First-principles data

Ag3SbF12 (P-1), point defect Va_Ag^0 (2-fold site), 32 atoms per supercell | DFT-r2SCAN | total spin magnetic moment of the cell: 1 Bohr magnetons | largest atomic spin magnetic moment: 0.573 Bohr magnetons
Mg3ZnO4 (Pm) | DFT-HSE06 (remark: doubtful: it includes the strain energy of another functional's geometry) | ΔH_mix relative to ZnO (R3m) and MgO (R3m): -7.462 meV per atom
Ni8Cu3 (C2/m) | MACE-MPA-0 (machine-learned potential) | G_Hill: 77.07 GPa | polycrystalline Young's modulus (Hill): 201.9 GPa | VRH Poisson's ratio: 0.310 | vL (polycrystal): 5.606 km s⁻¹ | shear sound speed (polycrystalline): 2.942 km s⁻¹ | θD from elastic constants: 438.0 K
Zr4NS (I41md) | DFT-PBEsol | lowest q = 0 optical phonon frequency ν_opt (minus sign if imaginary): -38.63 cm-1
TaCrB4 (P6/mmm), (11-20) surface plane, d_slab = 9.2 Å | DFT-r2SCAN | calculated energy band gap: 0.00 eV
TaPt2SSe5 (Cm), point defect Va_Se^0 (site 1 of 5), 36 atoms per supercell | rVV10 (remark: doubtful: the average over energy may be far from the value at the Fermi level itself, and can even change the other way) | DOS within ~0.4 eV of EF: 0.347 states/eV per atom
Ba2CaYTe4 (P2/m) | DFT-HSE06 | DOS within ~0.4 eV of EF: 0.284 states/eV per atom
CdZn3S2Se2 (Cm) | DFT-HSE06 | minimum atomic pair distance r_min: 2.326 Å
YPt3Ni2 (P6/mmm), point defect H_i^0, 36 atoms per supercell | vdW-DF-C09 | DOS within ~0.4 eV of EF: 0.871 states/eV per atom
Mg3PtGa3Ge2 (P-62m) | PET-OMat-S (machine-learned potential) | ΔHf: -0.35 eV per atom
CaRh2 (Fd-3m) | DFT-r2SCAN | unit-cell parameter a: 7.514 Å; vs measured: a = 7.525 Å (experimental value quoted from Wood and Compton)
NbW3S3Se5 (Cm) | vdW-DF-cx | DOS within ~0.4 eV of EF: 0.314 states/eV per atom
CdHgZnS3 (P21), (100) surface plane, d_slab = 12.0 Å | DFT-PBEsol | electron affinity (EA): 4.47 eV
La4CoTe2 (I4/mmm), (100) surface, 9.7 Å film | r²SCAN+rVV10 (remark: doubtful: it includes the strain energy of another functional's geometry) | surface formation energy: 0.73 J/m²
Y3Pd2Al (P4/mmm) | v2-sregTM | DOS within ~0.2 eV of EF: 0.627 states/eV per atom
Ta7Mo (Cmmm) | DFT-r2SCAN | unit-cell parameter a: 6.586 Å | b: 13.16 Å | lattice constant c: 3.279 Å | calculated density: 15.92 g/cc | ⟨dNN⟩: 2.820 Å | average distance between Mo and its 8 nearest neighbours: 2.794 Å